| compound | symmetry | system | measured | method | remark | result |
|---|---|---|---|---|---|---|
| VMgO3 | Pm-3m | - | - | PBE | - | formation energy -2.1 eV per atom |
| Mo4S4SeTe3 | Pm | +0.5% biaxial strain in the (001) plane | - | PBE+D3(BJ) | - | hole conductivity effective mass (directional harmonic mean) 1.154 m₀; energy difference ΔE with respect to the unstrained lattice 0.572 meV/atom; mean biaxial stress (tension positive) 1.025 GPa |
| LiSbF2Br2 | Pmn21 | - | - | PBE+D3(BJ) | - | hole conductivity effective mass (directional harmonic mean) 1.372 m₀ |
| Ti3ScN4 | Cmmm | - | - | PBEsol | - | mean atomic volume 10 Å3/atom |
| Ni2PtCo2 | R-3m | biaxial ε_∥ = +1.6%, (0001) plane | - | PET-OMat-S (machine-learned potential) | - | mean atomic volume 12 Å3/atom |
| monoclinic In2Ge2O7 | - | at a pressure of 5 GPa | - | PBE | - | electron effective mass 0.24 m₀ |
| Al4P3As | R3m | - | - | SevenNet-l3i5 (machine-learned potential) | - | mean atomic volume 21 Å3/atom |
| SnGeSe2 | - | two-dimensional (2D) nanosheet, biaxially strained in plane by +4.8% | - | LAK | doubtful | E_vac − E_CBM 3.7 eV |
| Mo2ZrHfO8 | C222 | - | - | PBEsol | - | magnetization M 0.3 μB/atom |
| AlInP2 | P-4m2 | ε_[001] = -1%, uniaxial | - | PBEsol | - | avg. transverse strain ε_T 0.351 % |
| ZnO | P42/mnm | - | ZnO (wurtzite, P63mc): bulk modulus 142.56 GPa (single crystal, 298 K, adiabatic, Hill average, ultrasonic pulse) | PBEsol | - | bulk modulus 134 GPa |
| Ga5InN6 | P31m | biaxial ε_∥ = +2%, (10-10) plane | - | PBEsol | - | hole conductivity effective mass (directional harmonic mean) 0.316 m₀; energy difference ΔE with respect to the unstrained lattice 10.18 meV/atom; mean biaxial stress (tension positive) 6.843 GPa |
| H2MnFeO4 | Pmc21 | at a pressure of 6 GPa | - | r2SCAN | - | electronic DOS in a window of about ±0.4 eV centered on the Fermi energy 0.236 states/eV per atom; degree of spin polarisation around E_F -100 %; highest spin moment of any atom 3.968 Bohr magnetons |
| Ni2Pt | P21/m | spin polarisation off | - | WC | - | electronic DOS in a window of about ±0.2 eV centered on the Fermi energy 2.559 states/eV per atom |
| Ta3HfO8 | Immm | - | - | BLYP | doubtful: it includes the strain energy of another functional's geometry | formation energy -3.0 eV per atom |
| ZrHfSe4 | - | two-dimensional (2D) nanosheet, uniaxial ε = +3% along the shortest lattice translation | - | LDA | - | calculated E_g 0.3 eV |
| TeMoO6 | P4/mbm | - | - | PBE | - | calculated E_g 0.4 eV |
| CuNi3 | Pm-3m | - | - | r2SCAN | - | highest spin moment of any atom 0.614 Bohr magnetons |
| Pb2SSe | R-3m | - | - | SevenNet-l3i5 (machine-learned potential) | - | mean atomic volume 29 Å3/atom |
| Nb4Zr2C3N3 | P3m1 | biaxial ε_∥ = -2.4%, (10-10) plane | - | PBEsol | - | calculated E_g 0.0 eV |
| tetragonal LaOCl | P4/nmm | - | volume 19.47 Å³/atom (293 K, diffraction) | CHGNet 0.3.0+D3(BJ) (machine-learned potential) | - | mean atomic volume 19 Å3/atom |
| AlNbO4 | P21/c | at 3 GPa | - | PBEsol | - | lattice parameter along the a axis 4.796 Å; unit-cell edge length b 4.848 Å; c-axis lattice parameter 4.803 Å; crystallographic density D_x 5.471 g/cm³; mean nearest-neighbor separation 1.909 Å; distance from oxygen to the closest atom in its first coordination shell 1.863 Å |
| Nb2S5 | Cmmm | - | - | PBEsol | doubtful: it includes the strain energy of another functional's geometry | relative energy vs. the I4/mmm polymorph -150.1 meV/atom |
| RuNi3Si4 | Pm | - | - | LDA | - | electronic DOS in a window of about ±0.2 eV centered on the Fermi energy 0.230 states/eV per atom |